| formula | symmetry | system | theory | remark | volume [Å³ per atom] | measured |
|---|---|---|---|---|---|---|
| L12 Ag₃In | - | +0.5% strain applied along the [111] axis | BEEF-vdW | doubtful: the k-mesh, or the interpolation on it, may be too coarse | 19.8 | unstrained Ag3In (Pm-3m): volume = 17.79 Å³/atom (diffraction) |
| tetragonal Al₃PSb₂ | I4̄m2, no. 119 | P = 3 GPa | PBEsol+D3 | - | 24.9 | - |
| Mg2PbSiSb4 | I-4 | -1.6% biaxial strain in the (001) plane | HSE06 | - | 32.6 | - |
| tetragonal B₂NP | P4̄m2, no. 115 | P = 2 GPa | PBEsol | - | 8.5 | - |
| RbScZnBr4Cl2 | C2 | - | PBEsol | - | 31.9 | - |
| tetragonal TaPd | P4/nmm, no. 129 | -3% (001) biaxial strain | HISS | - | 15.9 | - |
| monoclinic ordered Ga₀.₆In₀.₄As₀.₈Sb₀.₂ | Cm, no. 8 | - | SevenNet-0 (machine-learned potential) | - | 27.2 | - |
| orthorhombic ordered In₀.₂₅Al₀.₂₅Ga₀.₅Sb | Amm2, no. 38 | - | PET-OMAD-S (machine-learned potential) | - | 30.1 | - |
| tetragonal TaRu₃Al₂ | P4/mmm, no. 123 | - | LDA | - | 13.8 | - |
| rhombohedral LaPdNiZn | R3m, no. 160 | - | HSE06 | - | 19.5 | - |
| tetragonal LaAsO₄ | I4₁/amd, no. 141 | - | r2SCAN | - | 15.0 | - |
| cubic Sc₂RuIr | Fm3̄m, no. 225 | - | r2SCAN | - | 16.5 | - |
| Ti5Ru | P4/mmm | - | HSE06 | - | 16.3 | - |
| orthorhombic CoNiAgIr | Pmm2, no. 25 | - | HSE06 | - | 14.4 | - |
| trigonal ordered Ga₀.₇₅Al₀.₂₅P₀.₅Sb₀.₅ | P3m1, no. 156 | -1% strain applied along the [112̄0] axis | PET-OMat-S (machine-learned potential) | - | 25.3 | - |
| tetragonal ordered Zn₂Se₀.₅S₀.₅Po | I4̄, no. 82 | - | HSE06 | - | 26.3 | - |
| orthorhombic ordered Sc₀.₅Al₀.₅N | Pmm2, no. 25 | - | r2SCAN | - | 9.9 | - |
| orthorhombic CuZn₂Al | Pmmn, no. 59 | - | r2SCAN | - | 13.7 | - |
| orthorhombic Sc₃Bi₂S | Immm, no. 71 | - | PET-OMAD-S (machine-learned potential) | - | 23.0 | - |
| rhombohedral AuAlS₂ | R3̄m, no. 166 | - | r²SCAN+rVV10 | - | 19.1 | - |
| hexagonal Ti₆Ga₂As | P6̄2m, no. 189 | - | OFR2 | - | 16.1 | - |
| AuAg3 | I4/mmm | - | PBEsol | - | 16.7 | - |
| NaGaPH | P3m1 | - | PET-MAD-S 1.6 (machine-learned potential) | - | 17.3 | - |
| rhombohedral Al₃B₂N₅ | R3m, no. 160 | - | LDA | - | 8.5 | - |
| orthorhombic Cd₂Ag₃ | Immm, no. 71 | - | PBEsol | - | 17.8 | - |
| β-HfMo₂O₈ | - | - | HISS | - | 12.8 | - |
| tetragonal Ca₃W₂N₆ | I4/mmm, no. 139 | - | HSE06 | - | 13.5 | - |
| rhombohedral Zr₂BiSb | R3m, no. 160 | -1.5% strain applied along the [0001] axis | r2SCAN | - | 25.7 | - |
| rhombohedral FrPtF₆ | R3̄m, no. 166 | -1% (0001) biaxial strain | PBEsol | doubtful: two programs disagree under PBEsol | 19.1 | - |
| monoclinic Ag₂GeS₃ | Cc, no. 9 | -0.5% (010) biaxial strain | r2SCAN | - | 22.1 | unstrained Ag2GeS3 (Cmc21): volume = 22.06 Å³/atom (diffraction) |
| CoIr3Sb4S4 | R3 | - | PBEsol | - | 17.7 | - |
| Ta2Nb4C3 | P3m1 | - | PBEsol | - | 13.8 | - |